* ilmenite-type NiMnO3 [R-3]: r²SCAN+U calculated VBM–CBM gap 2.2 eV; vs experiment: NiMnO3 (rhombohedral, R-3): band gap 2.2 eV (nanostructure, UV-visible absorption)
* orthorhombic MgHf<sub>2</sub>O<sub>5</sub> [Cmcm, #63]: hybrid DFT (HSE06) calculated VBM–CBM gap 6.5 eV